formula, symmetry, case, observed, theory, remark, result
K2N3I, P4/mbm, -, -, DFT-r2SCAN, -, formation energy -0.76 eV/atom
Na4K4SOSe2, I4mm, -, -, DFT-HSE06, -, highest zone-centre vibration of the computed cell 283.9 cm⁻¹
Ta3MoAl2C2 (tantalum molybdenum aluminum carbide), P3m1, -, -, PET-OMAD-S (machine-learned potential), -, shear modulus (Hill average) 118.4 GPa; Young's modulus (Hill average) 293.0 GPa; elastic constant C11 321.6 GPa; elastic constant C12 94.97 GPa; elastic constant C13 129.3 GPa; elastic constant C33 325.1 GPa
HgMoO4, C2/c, +1.2% biaxial strain in the (100) plane, -, DFT-PBEsol, -, lowest optical phonon at the zone centre (negative if imaginary) 59.61 cm⁻¹; mean electronic relative permittivity 5.384; long-wavelength refractive index (mean over directions) 2.320
Pb3CdSe3Te, R3m, -, -, DFT-PBEsol, without LO-TO splitting, highest zone-center phonon 180 cm-1
ordered GaAs0.8P0.2, Imm2, -, -, DFT-PBEsol, -, volume 22.1 Å³/atom
TiZnIn2 intermetallic, P4/mmm, -, -, DFT-HSE06, -, volume 18.6 Å³/atom
CsNaHgSe2 (cesium sodium mercury selenide), I-4m2, -, -, DFT-PBEsol, without LO-TO splitting, highest zone-center phonon 228 cm-1
TaRu3B (tantalum ruthenium boride), Pm-3m, -, -, RPA@r2SCAN, -, formation energy -0.30 eV/atom
YRuRhAs2 (yttrium ruthenium rhodium arsenide), I-4m2, -, -, DFT-PBEsol, -, bulk modulus 149 GPa
WRu3Ga2, P4/mmm, -, -, DFT-PBEsol, -, lattice constant a 3.006 Å; lattice constant c 9.144 Å; density 12.59 g/cm³; mean distance to the nearest neighbour 2.604 Å; mean distance from Ga to its 14 nearest neighbours 2.775 Å
Mo7Al intermetallic, Cmmm, -, -, PET-OMat-S (machine-learned potential), -, volume 15.6 Å³/atom
MgScCu2 intermetallic, Fm-3m, -, -, DFT-r2SCAN, -, "density of states within about 0.2 eV of the Fermi level 0.605 states/eV per atom; mean Fermi velocity 5.528 10⁵ m/s; Drude plasma energy (mean over directions) 5.763 eV; resistivity times mean free path, ρλ (mean over directions) 9.229 10⁻¹⁶ Ω m²"
AlGa2N2As, Imm2, -, -, DFT-PBEsol, -, volume 14.2 Å³/atom
NiIn2S4, C2/m, -, -, rVV10, -, mean distance from the In site to its 4 nearest neighbours 2.512 Å
zincblende AlN, -, -, AlN (P63mc): volume = 10.43 Å³/atom (diffraction), vdW-DF2, -, volume 10.9 Å³/atom
HfWSe4 (hafnium tungsten selenide), C2/m, -, -, r2SCAN+rVV10, -, formation energy -0.85 eV/atom
Na2H2Cl3F, Pm, -, -, DFT-PBEsol, doubtful: the cell and its end members may not have kept one structure, energy of mixing from NaHF2 and NaHCl2 in the Pnnm structure 18.20 meV/atom
Sc5Te, P4/mmm, -, -, LAK, doubtful: it includes the strain energy of another functional's geometry, formation energy -0.32 eV/atom
CaBaGe4Se10, P1, -, -, SevenNet-l3i5 (machine-learned potential), -, lowest optical phonon at the zone centre (negative if imaginary) 28.60 cm⁻¹
Zr4N (zirconium nitride), Pm-3m, -, -, PET-OMAD-S (machine-learned potential), -, formation energy -0.82 eV/atom
Cu2VTe3S, Cm, -, -, SCAN+rVV10, -, density of states within about 0.4 eV of the Fermi level 0.450 states/eV per atom; energy of mixing from Cu2VS4 and Cu2VTe4 in the P-42m structure -15.88 meV/atom
Sr2CdO3 (strontium cadmium oxide), P-3m1, -, -, DFT-PBEsol, -, formation energy -2.24 eV/atom
kesterite-type SnZnCu2S4, -, +1% strain applied along the [001] axis, -, evGW0@r2SCAN, -, calculated band gap 1.02 eV
HgAsP, R3m, -, -, DFT-HSE06, -, calculated band gap 0.58 eV
Sr2YAuO6 (strontium yttrium gold oxide), Fm-3m, -, -, optPBE-vdW, doubtful, hole mass (harmonic mean over directions) 2.363 m_e
Sr2SiF8, C2/m, -, -, HSE06+BSE, -, refractive index at 589 nm with excitons 1.498
SrLiSi, P63/mmc, -, -, DFT-HSE06, -, volume 24.7 Å³/atom
SrIr3Ga2 intermetallic, P6/mmm, -, -, DFT-HSE06, doubtful, density of states within about 0.2 eV of the Fermi level 0.508 states/eV per atom
Re2W2S7Se, P3m1, -, -, rVV10, -, density of states within about 0.4 eV of the Fermi level 0.511 states/eV per atom; shear modulus (Hill average) 28.88 GPa; Young's modulus (Hill average) 72.29 GPa; elastic constant C11 136.8 GPa; elastic constant C12 27.70 GPa; elastic constant C13 22.05 GPa
Sr2H2BrI, P4mm, -, -, PBEsol+D3(BJ), doubtful, electron effective mass 0.48 m_e
Sn3Zr2S4Se6, P3m1, -, -, rev-vdW-DF2, -, volume 25.1 Å³/atom